Measurements on SnAu (P63/mmc) find a volume of 22.35 Å³/atom (diffraction). With PBEsol, we obtain for delta-SnAu an average volume per atom of 22.5 A^3/atom. Calculations on monoclinic Ge6TeSe5 [Cm] with MACE-MPA-0 (machine-learned potential) yield an average volume per atom of 24.4 A^3/atom. Calculations on trigonal YLaO3 [P3m1] (+2% uniaxial strain along [0001]) with MACE-MPA-0 (machine-learned potential) yield an average volume per atom of 15.3 A^3/atom. With PET-MAD-S 1.6 (machine-learned potential), we obtain for orthorhombic ordered Sc0.8In0.2N [Immm] (+1.6% biaxial strain in the (010) plane) an average volume per atom of 11.8 A^3/atom. With PBE, we obtain for tetragonal ordered Sc0.5Ga0.5N [P4/mmm] (at 6 GPa) an average volume per atom of 10.5 A^3/atom. Calculations on tetragonal ordered LiTa0.5Nb0.5O3 [P4/m] with PBEsol yield an average volume per atom of 11.3 A^3/atom. Calculations on monoclinic Mn3NiTe4 [C2/m] with LDA yield an average volume per atom of 18.0 A^3/atom. With r2SCAN, we obtain for monoclinic Ge2In2STe4 [Cm] (at 4 GPa) an average volume per atom of 26.1 A^3/atom.